C5H7FO4 (P21/c): theory against experiment

Volume
- calculated, r2SCAN+rVV10: 8.48 Å³/atom
- measured: 9.04 Å³/atom (120 K, diffraction)